Within PBEsol+SOC, cubic LaAlO₃ is found to have a calculated bandgap energy of 3.41 eV. When LaAlO3 (perovskite) is measured, the band gap is 5.6 eV (d-state bandgap). NaSbSe2 (space group R-3m) was studied in M06-SX, where its calculated bandgap energy equals 1.43 eV. When NaSbSe2 (Fm-3m) is measured, the band gap is 1.3 eV (298 K, approximate). Ta2Mo2CoIrRh2 (space group Pmmm) (1 + 1 superlattice) was studied in PBEsol, where its calculated bandgap energy equals 0.00 eV. Within LAK, Nb3In (space group Pm-3n) is found to have a calculated bandgap energy of 0.00 eV. In the lab, it shows a band gap of 0 eV (a metal, no gap). Ti2SiGe (space group Pmc21) (1 + 1 superlattice) was studied in r2SCAN, where its calculated bandgap energy equals 0.00 eV. Within HSE12s, MgYCuAsP (space group P3m1) (2 + 2 superlattice) is found to have a calculated bandgap energy of 0.64 eV. body-centered cubic Mo was studied in HSE06, where its calculated bandgap energy equals 0.00 eV. Experiment gives it a band gap of 0 eV (a metal, no gap). MnB₂ (space group P6/mmm, #191) was studied in PBEsol+DMFT (remark: not the ground state), where its calculated bandgap energy equals 0.00 eV. As measured, it has a band gap of 0 eV (a metal, no gap). Al₂Te₃ (space group I4₁md, #109) was studied in HSE06, where its calculated bandgap energy equals 2.45 eV. Experimentally, Al2Te3 (phase not stated) has a band gap of 2.4 eV. Within HSE03, Ba₂TaNbO₆ (space group P4/mmm, #123) (1/1 superlattice) is found to have a calculated bandgap energy of 0.00 eV. Within PBEsol, Ti4CN (space group I-4m2) (1 + 1 superlattice) is found to have a calculated bandgap energy of 0.00 eV. Within PBEsol, FeCoNi₂ (space group P4/mmm, #123) is found to have a calculated bandgap energy of 0.00 eV. Within r²SCAN+SOC, V2B3 (space group Cmcm) is found to have a calculated bandgap energy of 0.00 eV. Within r²SCAN+D3(BJ), Mg₂Ag₂AsP (space group P4mm, #99) (1/1 superlattice) is found to have a calculated bandgap energy of 0.00 eV. Within r²SCAN+rVV10, Cs₂BiSbS₄ (space group P3m1, #156) (3/3 superlattice) is found to have a calculated bandgap energy of 0.72 eV. scheelite-type CaSeO₄ was studied in HSEsol, where its calculated bandgap energy equals 5.52 eV.